DFT results

Within GGA-PBE, KMgSb (P4/nmm) is found to have a volume per atom of 32.9 Å³ per atom. In experiments on it, the volume is 31.65 Å³/atom (diffraction).